Within HSE06 hybrid DFT, ScGaN2 (Cm) (+1% uniaxial strain along [010]) is found to have a calculated band gap of 2.94 eV.
Within RS-DDH, CsBrF2 (R-3m, No. 166) ((0001) biaxial strain, ε∥ = +1.5%, ε⊥ = 0) is found to have a calculated band gap of 6.84 eV.
Within BEEF-vdW, Sr3CaZn2 intermetallic (P4/mmm, No. 123) is found to have a calculated band gap of 0.00 eV.
tin selenide (SnSe) (P3m1, No. 156) (+1.2% (0001) biaxial strain) was studied in r²SCAN+rVV10, where its calculated band gap equals 0.00 eV. Experimentally, unstrained SnSe (phase not stated) has a band gap of 0.9 eV (indirect, bulk).
Within DD-RSH-CAM, CsKRbIrH6 (F-43m) is found to have a calculated band gap of 6.24 eV.
Within HSE06 hybrid DFT, YZrAs2 (R-3m) is found to have a calculated band gap of 0.00 eV.
ScAsS (P4/nmm, No. 129) was studied in HSE06 hybrid DFT, where its calculated band gap equals 0.00 eV.
TiSiO4 (I41/a, No. 88) was studied in HISS, where its calculated band gap equals 4.95 eV.
Within HSE06 hybrid DFT, Zn2Cd4Se3STe2 (C2, No. 5) is found to have a calculated band gap of 1.38 eV.
Within B3LYP, strontium scandium indium oxide (Sr2Sc3InO8) (Cm, No. 8) is found to have a calculated band gap of 5.07 eV.
Within HSEsol, magnesium silver tin selenide (MgAg2SnSe4) (I-42m, No. 121) ((100) biaxial strain, ε∥ = +1%, ε⊥ = 0) is found to have a calculated band gap of 0.95 eV.
Au3In (Pm-3m) was studied in HISS, where its calculated band gap equals 0.00 eV.
Mg3CdO2S2 (C2) (on the lattice of Mg3ZnO2S2) was studied in r²SCAN-L, where its calculated band gap equals 2.37 eV.
TiRu2Al intermetallic (R-3m, No. 166) (cell parameters taken from MnRu2Al) was studied in MS2, where its calculated band gap equals 0.00 eV.
Within PBEsol+D3, ZnTe (P-3m1) is found to have a calculated band gap of 0.91 eV. Experimentally, ZnTe (cubic, F-43m) has a band gap of 2.2 eV (298 K).
Within PBEsol+DMFT, scandium iron oxide (Sc3FeO) (Pm-3m, No. 221) ((111) biaxial strain, ε∥ = -1.5%, ε⊥ = 0) is found to have a calculated band gap of 0.00 eV.
rubidium yttrium iodide (Rb3YI6) (R-3, No. 148) was studied in HLE16, where its calculated band gap equals 3.78 eV.
BaTeO3 (P21/m, No. 11) was studied in DD-r²SCANH, where its calculated band gap equals 4.91 eV. Experimentally, it has an optical gap of 3.8 eV (from a Tauc plot for direct transitions, at an unstated temperature, by diffuse reflectance, on a powder).
Within PBEsol+D3(BJ), CaHN (I4mm, No. 107) (cell parameters taken from SrHN) is found to have a calculated band gap of 1.50 eV.
cesium barium arsenide (CsBaAs) (P4/nmm, No. 129) was studied in HSE06 hybrid DFT, where its calculated band gap equals 1.41 eV.
Within HSE06 hybrid DFT, barium cobalt boride (BaCo2B2) (I4/mmm, No. 139) is found to have a calculated band gap of 0.00 eV.
Within GGA-PBEsol, indium copper sulfide (InCuS2) (P3m1, No. 156) (cell parameters taken from YCuS2) (remark: doubtful: the gap is so narrow that the bands may be crossed or inverted) is found to have a calculated band gap of 0.09 eV. As measured, unstrained InCuS2 (chalcopyrite, I-42d) has a band gap of 1.53 eV (300 K).
Within HSE06 hybrid DFT, TaW3N4 (Amm2) is found to have a calculated band gap of 0.00 eV.
Si2AsN3 (P21, No. 4) was studied in evGW0@PBEsol, where its calculated band gap equals 2.73 eV.
rubidium lead thallium bromide (RbPbTlBr6) (P312, No. 149) (+1.5% (11-20) biaxial strain) was studied in HSE06 hybrid DFT, where its calculated band gap equals 2.23 eV.
Within DD-r²SCANH, CaHgC4N4S4 (I-4, No. 82) is found to have a calculated band gap of 4.61 eV.
Within HSE06 hybrid DFT, TaAlCo4 intermetallic (F-43m, No. 216) is found to have a calculated band gap of 0.00 eV.
CrB4 (Immm) (-1.6% uniaxial strain along [100]) was studied in HSE06 hybrid DFT, where its calculated band gap equals 0.00 eV.
NbIrZn intermetallic (P-62m, No. 189) was studied in HSE12s, where its calculated band gap equals 0.00 eV.
Within HSE06 hybrid DFT, lanthanum silver fluoride (LaAgF4) (P4/mmm, No. 123) is found to have a calculated band gap of 4.87 eV.
Within r2SCAN meta-GGA, TaNb3AsBi3 (Pmm2, No. 25) is found to have a calculated band gap of 0.00 eV.
Within HSE06 hybrid DFT, HgCd3S2Te2 (P3m1) (on the lattice of HgZn3S2Te2) is found to have a calculated band gap of 0.62 eV.